Calculated properties

Cd5TeSe4 in I-4m2
functional: HSE06
theoretical least direct gap: 1.34 eV
theoretical band gap with spin-orbit coupling: 1.11 eV
measured: CdSe0.8Te0.2 (alloy, P63mc): band gap = 1.56 eV (film, optical absorption)

TiAs in P63/mmc, (10-11) surface
functional: r²SCAN
surface energy: 1.31 J/m2

ScTaGe in I4/mmm, No. 139
functional: r²SCAN+rVV10
mean surface energy of the equilibrium shape: 1.73 J/m²
share of the equilibrium shape on its main form of face: 39 %
flatness of the equilibrium shape: 1.585
elongation of the equilibrium shape: 1
sphericity of the equilibrium shape: 0.88
formation energy of a 5 nm particle: -0.382 eV per atom

La<sub>3</sub>Co in Pnma, No. 62
functional: r²SCAN
formation energy: -0.02 eV/atom

Ho2Al3Si2 in C2/m, (001) surface
functional: r²SCAN
surface energy: 1.30 J/m2

Mn<sub>5</sub>Pd<sub>10</sub>In<sub>4</sub>Sb in R-3m, No. 166, neutral indium-site vacancy
functional: r²SCAN
change of the net moment by a vacancy: 0.30 μB

Tl3GdBr6 in C2
functional: r²SCAN+rVV10
formation energy: -1.38 eV/atom

MgC4N6 in Pnnm
functional: r²SCAN+rVV10
formation energy: -0.01 eV/atom

BiGeTe<sub>3</sub> in R-3, No. 148
functional: evGW0 from r²SCAN
least direct gap by evGW0: 0.67 eV

Sr<sub>5</sub>V<sub>3</sub>O<sub>13</sub> in P6<sub>3</sub>/m, No. 176, neutral oxygen-site vacancy
functional: r²SCAN
change of the net moment by a vacancy: 0.00 μB

SrI2-type CaCl<sub>2</sub> (021) surface
functional: r²SCAN
surface energy: 0.31 J/m2

Ga<sub>4</sub>GeS<sub>4</sub> in Pa-3, No. 205
functional: r²SCAN
density-of-states mass of the electrons: 0.21 mₑ
density-of-states mass of the holes: 2.11 mₑ
electrons' least distance to the next band, among the states near their edge: 0.20 eV
electron mass in the lightest direction: 0.22 mₑ
electron mass in the heaviest direction: 0.22 mₑ
distance from the electrons' edge to the other spin's: 0.00 eV

La<sub>3</sub>Cu<sub>2</sub> (105) surface in I4/mmm, No. 139
functional: r²SCAN
work function: 3.03 eV

ScSe<sub>2</sub>S (001) surface in P2<sub>1</sub>/m, No. 11
functional: RPBE
adsorption energy of H by RPBE: 0.42 eV

Tm<sub>4</sub>PtGe<sub>3</sub> (001) surface in Pmm2, No. 25
functional: r²SCAN
remark: on the first side of (001), next to Ge and Tm, at a higher saddle than the lowest, with the bond at 1.97 Å
transition-state energy for splitting N2 in r2SCAN: 0.743 eV

In<sub>5</sub>SnSb<sub>3</sub>Te in C222<sub>1</sub>, No. 20
functional: HSE06
theoretical least direct gap: 0.34 eV
theoretical band gap with spin-orbit coupling: 0.11 eV

NiAs-type NiTe in P63/mmc
functional: r²SCAN+rVV10
net magnetic moment: 0.00 μB/atom

CsK<sub>4</sub>Bi<sub>4</sub> in C2/m, No. 12
functional: r²SCAN+rVV10
density: 4.84 g/cm³
energy above competing phases: 20 meV/atom
cohesive energy: 2.11 eV/atom
states at Fermi level: 0.30 per eV per atom

Al<sub>2</sub>GeS in I-42d, No. 122, neutral sulfur-site vacancy, S-rich
functional: r²SCAN
formation energy: 4.31 eV

HfZr<sub>3</sub>O (100) surface in Pm-3m, No. 221
functional: the study of adsorption in HSE06 (starting from r²SCAN's structures)
adsorption energy of H by HSE06: -0.96 eV

calcite-type TiBO<sub>3</sub> (10-14) surface in R-3c, No. 167
functional: r²SCAN
surface energy: 0.96 J/m2

Ga<sub>3</sub>AlN<sub>4</sub> in Cm, No. 8
functional: r²SCAN
theoretical least direct gap: 2.90 eV
measured: Ga3AlN4 (alloy, P63mc): band gap = 3.95 eV (film, 106 nm, 300 K, spectroscopic ellipsometry)

Ti<sub>4</sub>GeSi<sub>3</sub> (012) surface in P2<sub>1</sub>/m, No. 11
functional: r²SCAN
surface energy: 1.74 J/m2

Hg<sub>12</sub>Cd<sub>11</sub>VO<sub>24</sub> in C2/m, No. 12
functional: r²SCANh
remark: the magnetic order is undecided
largest atomic moment: 1.52 μB
magnetisation: 0.03 T

Hg<sub>3</sub>CdTe<sub>4</sub> in P-43m, No. 215
functional: r²SCAN
formation energy: -0.29 eV/atom

Nb5InC2 in Immm, (010) surface
functional: r²SCAN
surface energy: 2.13 J/m2

Ni<sub>15</sub>ZnSi<sub>24</sub> (01-11) surface in P3m1, No. 156, no spin
functional: r²SCAN
surface energy: 1.65 J/m2

Pd<sub>6</sub>Te (11-20) surface in R-3m, No. 166
functional: r²SCAN
work function: 4.90 eV

Sc4PS2 in Cmcm
functional: r²SCAN
net magnetic moment: 0.00 μB/atom

CsAlSe<sub>2</sub> (010) surface in C2/c, No. 15
functional: r²SCAN+rVV10
surface energy: 0.17 J/m2

Sc<sub>5</sub>Se<sub>3</sub> (010) surface in Pnma, No. 62
functional: r²SCAN
surface energy: 0.71 J/m2

Na<sub>2</sub>Pd<sub>3</sub>O<sub>4</sub> in Immm, No. 71
functional: HSE06
theoretical least direct gap: 2.05 eV